We ran PET-OMAD-S (machine-learned potential) on ordered In₀.₅Al₀.₅P (space group P3m1, No. 156) and found that its bulk modulus K is 73 GPa. We ran GFN1-xTB (tight binding) on ordered InP₀.₅As₀.₅ (space group I4̄2d, No. 122) and found that its bulk modulus K is 60 GPa. We ran PET-OMat-S (machine-learned potential) on Zr₃WN₄ (space group Pm3̄m, No. 221) and found that its bulk modulus K is 263 GPa. We ran DFT-r2SCAN on NbCo₂Al (space group P4/mmm, No. 123) and found that its bulk modulus K is 209 GPa. We ran DFT-PBEsol on HfTi₂B₆ (space group R3̄m, No. 166) and found that its bulk modulus K is 263 GPa. When Ti₃NbH₈ (space group Pm3̄m, No. 221) is calculated with PET-OMAD-S (machine-learned potential), the bulk modulus K is 142 GPa. We ran DFT-PBEsol on Al₃P₂As (space group I4̄m2, No. 119) and found that its bulk modulus K is 82 GPa. When NiPtAl2 (space group P4/mmm) is calculated with DFT-PBEsol, the bulk modulus K is 187 GPa. When β′-AgCd is calculated with DFT-PBE, the bulk modulus K is 75 GPa. We ran PET-OMAD-S (machine-learned potential) on TlBiTe₂ (space group R3̄m, No. 166) and found that its bulk modulus K is 32 GPa. We ran PET-OMAD-S (machine-learned potential) on 3R-ScCuO₂ and found that its bulk modulus K is 143 GPa. We ran PET-OMAD-S (machine-learned potential) on In₄P₃Bi (space group P4̄3m, No. 215) and found that its bulk modulus K is 54 GPa. When TaGa₂ (space group P6/mmm, No. 191) is calculated with DFT-PBEsol, the bulk modulus K is 149 GPa. We ran DFT-PBEsol on RuCu₂Al (space group F4̄3m, No. 216) and found that its bulk modulus K is 192 GPa. When B2 LuMg is calculated with DFT-PBEsol, the bulk modulus K is 47 GPa. When Y4Se3S (space group Pm-3m) is calculated with PET-OMAD-S (machine-learned potential), the bulk modulus K is 83 GPa. When TiMoN2 (space group P-6m2) is calculated with MACE-MPA-0 (machine-learned potential), the bulk modulus K is 347 GPa. We ran DFT (LDA) on Heusler TiCu2In (space group Fm-3m) and found that its bulk modulus K is 152 GPa. When Y₃Mg₂Tl (space group P3̄m1, No. 164) is calculated with DFT (LDA), the bulk modulus K is 56 GPa. We ran PET-MAD-S 1.6 (machine-learned potential) on Si₂P₂O (space group Cmc2₁, No. 36) and found that its bulk modulus K is 38 GPa. When TiMoN (space group P3m1) is calculated with PET-OMat-S (machine-learned potential), the bulk modulus K is 224 GPa. When CaGe (space group Cmcm, No. 63) is calculated with PET-OMAD-S (machine-learned potential), the bulk modulus K is 48 GPa. When Cs₄ClF₃ (space group Pm3̄m, No. 221) is calculated with DFT-PBEsol, the bulk modulus K is 20 GPa. When tetragonal GeO₂ is calculated with DFT-PBEsol, the bulk modulus K is 230 GPa. As measured, it has a bulk modulus of 259 GPa (single crystal, ultrasonics).